DFT (r2SCAN) run on Mn-Fe-Co-Ni compound MnFeCoNi9 (Amm2, orthorhombic) finished: net magnetic moment = 1.24 μB per atom
rSCAN run on NbMoN2 (P-6m2) finished: density of states within about 0.2 eV of the Fermi level = 0.390 states/eV per atom
DFT-PBEsol run on ferberite (FeWO4) (P2/c) finished: lattice constant a = 4.648 Å, lattice constant b = 5.660 Å, lattice constant c = 4.931 Å, density = 7.776 g/cm³, mean distance to the nearest neighbour = 1.896 Å, β of the conventional cell = 90.42 ° [experimental value: a = 4.742, b = 5.716, c = 4.971 Å (single crystal, 300 K, single-crystal XRD, on the paper's own axes), density 7.51 g/cm³ (ferberite, 298 K)]
DFT-PBE run on thallium cadmium tin telluride Tl2CdSnTe4 (I-42m, tetragonal) finished: volume = 34.5 Å³ per atom [experimental value: volume 32.02 Å³/atom (175 K, diffraction)]
DFT-PBE run on In4Ga4P5As3 (Cm, monoclinic), +0.8% uniaxial strain along [010] finished: energy relative to the unstrained cell = 0.427 meV/atom, uniaxial stress, positive in tension = 0.740 GPa
HSE06@PBE run on potassium lutetium sulfide KLuS2 (R-3m, rhombohedral), at 0.5 GPa finished: calculated band gap = 3.40 eV [experimental value: KLuS2 (R-3m): optical gap 4.03 eV (at room temperature, by photoluminescence excitation, on Eu-doped single-crystalline platelets)]
optB88-vdW run on 3R-MoS2 (R3m) finished: volume = 18.4 Å³ per atom [experimental value: volume 17.73 Å³/atom (diffraction)]
DFT (r2SCAN) run on Zn3S2Se (I-4m2, tetragonal), -0.5% biaxial strain in the (001) plane finished: hole mass (harmonic mean over directions) = 0.372 m_e, energy relative to the unstrained cell = 0.335 meV/atom, mean in-plane stress, positive in tension = -0.466 GPa
MACE-MPA-0 (machine-learned potential) run on tin magnesium hafnium oxide SnMg3Hf4O12 (Im-3, cubic) finished: bulk modulus = 186 GPa
DFT-PBEsol run on β-NaFeO2-type ZnGeN2, +4.5% biaxial strain in the (001) plane finished: volume = 12.1 Å³ per atom [experimental value: unstrained ZnGeN2 (Pna21): volume 11.40 Å³/atom (diffraction)]
PET-OMat-S (machine-learned potential) run on strontium zirconium tin oxide Sr2ZrSnO6 (I4/m, tetragonal), -1% biaxial strain in the (110) plane finished: volume = 13.8 Å³ per atom
DFT-PBEsol run on InBPAs (P2221) finished: volume = 18.7 Å³ per atom
PBE0@PBE run on GeSiO4 (I-4, tetragonal), +2.4% biaxial strain in the (110) plane, other dimensions held finished: calculated band gap = 7.43 eV
DFT-PBE run on Li2NiP2O7 (Imma, orthorhombic) (remark: doubtful) finished: hole mass (harmonic mean over directions) = 2.682 m_e
DFT-PBE run on TiGeO4 (Cmmm) finished: calculated smallest direct gap = 1.311 eV
r²SCAN+rVV10 run on In3GaSe2S2 (P3m1, trigonal) (remark: doubtful: it includes the strain energy of another functional's geometry) finished: formation energy = -0.68 eV per atom